First-principles data

DFT (PBEsol) run on Sc3Cu2Zn [P4/mmm], uniaxially strained by +0.5% along [110] (remark: without LO-TO splitting) finished: maximum zone-center phonon frequency (no LO-TO splitting) = 238 1/cm
AM05 run on β-ZrSi [Cmcm] finished: cell volume per atom = 17 Å^3/atom; vs observed: volume 17.49 Å³/atom (diffraction)
DFT-LDA run on BaPdZn2Ga [Imm2], external pressure of 2 GPa finished: electronic DOS in a window of about ±0.2 eV centered on the Fermi energy = 0.499 states/eV per atom
r2SCAN meta-GGA run on MgHg2Zn2Se5 [I-4m2] finished: calculated lowest direct band-gap energy E_dir = 0.631 eV
HSE06 hybrid DFT run on Ti2VCu [P42/mmc] finished: electronic DOS in a window of about ±0.4 eV centered on the Fermi energy = 0.703 states/eV per atom
HSE06 hybrid DFT run on NaAlSnTeSe3 [P1], external pressure of 4 GPa finished: calculated VBM–CBM gap = 2.6 eV
MN12-L run on ScZrRuFe [F-43m] finished: calculated VBM–CBM gap = 0.0 eV
HSE06 hybrid DFT run on TaW2Mo5 [I4/mmm] finished: electronic DOS in a window of about ±0.2 eV centered on the Fermi energy = 0.407 states/eV per atom
DFT-LDA run on ZnSnF6 [Fm-3m] (remark: without LO-TO splitting) finished: maximum zone-center phonon frequency (no LO-TO splitting) = 671 1/cm
SevenNet-0 (machine-learned potential) run on ordered Sr0.5Ca0.5S2 [P2/c] finished: minimum optical phonon frequency ω_min at the Γ point (imaginary modes negative) = 37.68 1/cm
PBEsol+D3(BJ) run on chalcopyrite AgInTe2, uniaxially strained by +0.75% along [110] finished: E(ε) − E(0) = 0.224 meV/atom, σ (uniaxial, tension positive) = 0.298 GPa
r2SCAN meta-GGA run on CsBe4P3 [P4/mmm], external pressure of 8 GPa finished: calculated lowest direct band-gap energy E_dir = 1.047 eV
r2SCAN meta-GGA run on CrVO4-type InPO4 finished: ΔH_f = -2.2 eV/atom
r2SCAN+D3(BJ)-ATM run on Li2InGaS3Se [P1] finished: hole effective mass m_h* harmonically averaged over directions = 0.646 m_e
SG4 run on Nb2VRh [P4/mmm], biaxial ε_∥ = +4.5%, (001) plane finished: calculated VBM–CBM gap = 0.0 eV
SCAN0 run on InGaAlAs3 [P3m1], under uniaxial strain of +3% in the [0001] direction, other dimensions fixed finished: calculated VBM–CBM gap = 1.6 eV
PET-OMAD-S+D3(BJ) (machine-learned potential) run on NS2O [P-1], external pressure of 6 GPa finished: minimum optical phonon frequency ω_min at the Γ point (imaginary modes negative) = 52.89 1/cm
HSE06 hybrid DFT run on ordered Nb0.5Ta0.5B [Pmc21] finished: electronic DOS in a window of about ±0.2 eV centered on the Fermi energy = 0.164 states/eV per atom
HSE06 hybrid DFT run on rock-salt SrO [Fm-3m] finished: calculated lowest direct band-gap energy E_dir = 4.886 eV; vs observed: smallest direct gap 5.79 eV (NaCl structure, 2 K, at X)
r2SCAN meta-GGA run on full-Heusler LuPd2Sn finished: intrinsic resistivity at 300 K = 42 uOhm cm; vs observed: resistivity 64.4 μΩ cm (polycrystal, 300 K, ac van der Pauw four-probe)
DFT (PBEsol) run on MgPt5 [Cmmm] finished: minimum optical phonon frequency ω_min at the Γ point (imaginary modes negative) = 95.10 1/cm
HSE06 hybrid DFT run on Ti4P5 [I4/m] finished: electronic DOS in a window of about ±0.2 eV centered on the Fermi energy = 0.254 states/eV per atom
HSE06+D3(BJ) run on In3GaTeSe2S [Cm] finished: B_0 = 31 GPa
AM05 run on half-Heusler TaIrGe finished: cell volume per atom = 18 Å^3/atom
HSE12s run on In3Al4P4As3 [R3m] finished: calculated VBM–CBM gap = 1.3 eV
r2SCAN meta-GGA run on open-framework Si (Si24), uniaxially strained by -1.6% along [010] finished: minimum optical phonon frequency ω_min at the Γ point (imaginary modes negative) = 57.74 1/cm
evGW0@r2SCAN run on SeICl [P1] finished: calculated VBM–CBM gap = 2.5 eV
DFT (PBEsol) run on Rb2AuH [R-3m] finished: static relative permittivity = 8
r2SCAN meta-GGA run on InGa2BSb4 [Pm], biaxial ε_∥ = +1%, (001) plane (remark: without LO-TO splitting) finished: maximum zone-center phonon frequency (no LO-TO splitting) = 484 1/cm
PET-OMat-S (machine-learned potential) run on Nb3Ta2Mo [Amm2] finished: cell volume per atom = 18 Å^3/atom
r2SCAN meta-GGA run on Rb3P [P6/mmm] finished: calculated VBM–CBM gap = 0.0 eV
rVV10 run on Hf2SSe3 [P-1] (remark: without LO-TO splitting) finished: maximum zone-center phonon frequency (no LO-TO splitting) = 286 1/cm